Computed values

Q: What does PET-OMat-S (machine-learned potential) give for Ba2Ni2SnSbGe4 (Amm2)?
A: The lowest optical phonon frequency at Γ (imaginary shown as negative) is 63.98 cm-1.

Q: What does HSE06 give for Sn2ZrF8 (C2/m)?
A: The calculated minimum direct band gap is 5.080 eV and the orientationally averaged effective hole mass (harmonic average) is 1.048 mₑ.

Q: What does HSE06 give for LiSrP (P-6m2) (-2.4% biaxial strain in the (11-20) plane)?
A: The V/N is 21 A^3/atom.

Task: estimate the HSE06 result for Ca2BeN2 (I4/mmm).
Answer: lattice constant a 3.542 Å, cell parameter along the c axis 11.51 Å, calculated density 2.695 g/cc, mean nearest-neighbour (NN) spacing 1.890 Å and mean nearest-neighbour (NN) distance of calcium for a coordination number of 5 2.501 Å

Q: What does r²SCAN+D3(BJ)-ATM give for FrScSe2 (R-3m)?
A: The E_f is -1.8 eV/atom.

Q: What does MACE-MPA-0 (machine-learned potential) give for HfIr3 (Pm-3m) (remark: without LO-TO splitting)?
A: The highest phonon wavenumber at q = 0 (without LO–TO splitting) is 156 cm-1.

Task: estimate the r²SCAN+rVV10 result for YTeI (Pmmn) (remark: doubtful).
Answer: orientationally averaged effective hole mass (harmonic average) 0.456 mₑ

Q: What does LDA give for Ta3V2 (Fmmm)?
A: The average DOS within approximately ±0.4 eV of the Fermi level is 1.504 states/eV per atom.

Q: What does BLYP give for MgO (Pm-3m)?
A: The V/N is 9 A^3/atom.
As measured, MgO (Fm-3m) has a volume of 9.34 Å³/atom (296 K, diffraction).

Task: estimate the PBEsol result for CaZnRuSi2 (I-4m2).
Answer: C33 193.9 GPa, C44 67.92 GPa, ν_H 0.291, isotropic aggregate V_P 5.976 km s⁻¹, aggregate shear-wave velocity V_S 3.244 km s⁻¹ and elastic-constant Debye temperature T_D 423.3 K

Task: estimate the PBEsol result for Cd2AgZn (Pm).
Answer: V/N 18 A^3/atom

Task: estimate the HSE06 result for Al3P2As (Imm2) (-0.8% biaxial strain in the (001) plane).
Answer: calculated minimum direct band gap 2.275 eV

Q: What does r²SCAN give for hexagonal FeGe (P6/mmm) (+3% biaxial strain in the (10-10) plane, other dimensions held)?
A: The lowest optical phonon frequency at Γ (imaginary shown as negative) is 110.4 cm-1.

Q: What does LDA give for CdPbTe2 (R-3m)?
A: The lowest optical phonon frequency at Γ (imaginary shown as negative) is 60.11 cm-1.

Task: estimate the optB88-vdW result for LaHF2 (R3m).
Answer: V/N 13 A^3/atom

Q: What does r²SCAN+D3(BJ)-ATM give for ordered Cd0.75Hg0.25S0.5Se0.5 (R3m)?
A: The E_f is -0.7 eV/atom.

Task: estimate the HSE06 result for LiBa2TiO6 (Fm-3m) (on the lattice of LiBa2RuO6).
Answer: calculated bandgap 0.0 eV

Q: What does GW (G0W0@HSE06) give for YAl3C3 (P63/mmc)?
A: The calculated bandgap is 0.7 eV.

Q: What does GFN1-xTB (tight binding) give for Ge2C3 (I-4m2)?
A: The V/N is 11 A^3/atom.

Q: What does r²SCAN give for MgAl2SeS2Te (P1)?
A: The V/N is 26 A^3/atom.

Q: What does rev-vdW-DF2 give for ordered Cd0.5Zn0.5I1.5Br0.5 (P1) (remark: doubtful)?
A: The orientationally averaged effective hole mass (harmonic average) is 0.699 mₑ.

Q: What does r²SCAN give for AgIrZn2 (I-4m2) (on the lattice of MgIrZn2)?
A: The mean nearest-neighbour (NN) spacing is 2.664 Å and the average distance from the Ag site to its 12 nearest neighbors is 2.735 Å.

Task: estimate the r²SCAN result for CsNa2LaI6 (R3) (remark: doubtful).
Answer: orientationally averaged effective hole mass (harmonic average) 1.859 mₑ

Q: What does BEEF-vdW give for Ba2Au3Pb (Pmm2)?
A: The E_f is -0.7 eV/atom.

Q: What does PET-OMat-S (machine-learned potential) give for CuAgHgSnSe2Te2 (C2) (-0.8% biaxial strain in the (010) plane)?
A: The E_strain is 0.462 meV atom⁻¹ and the mean in-plane stress (negative in compression) is -0.318 GPa.

Task: estimate the PET-OMAD-S (machine-learned potential) result for ScPd2Mg2 (P-3m1).
Answer: C44 31.46 GPa, ν_H 0.334, isotropic aggregate V_P 4.744 km s⁻¹, aggregate shear-wave velocity V_S 2.367 km s⁻¹ and elastic-constant Debye temperature T_D 295.7 K

Q: What does PBEsol give for In2Al2AsSb3 (R3m)?
A: The K_0 is 51 GPa.

Task: estimate the r²SCAN+D3(BJ) result for Al2NP (P3m1).
Answer: E_f -0.8 eV/atom

Task: estimate the r²SCAN result for Sr2TlInBr5Cl (P1).
Answer: E_f -1.9 eV/atom

Q: What does GFN1-xTB (tight binding) give for PtS (P42/m) (+1.5% biaxial strain in the (001) plane)?
A: The lowest optical phonon frequency at Γ (imaginary shown as negative) is 64.76 cm-1.

Task: estimate the BLYP result for Cu7P (Fm-3m).
Answer: V/N 13 A^3/atom

Q: What does PBEsol give for ZrSi2O6 (P-31m)?
A: The orientationally averaged effective hole mass (harmonic average) is 1.751 mₑ, the isotropic shear modulus μ (Hill approximation) is 143.3 GPa, the Hill-averaged Young's modulus is 362.6 GPa, the C11 is 484.1 GPa and the C12 is 168.7 GPa.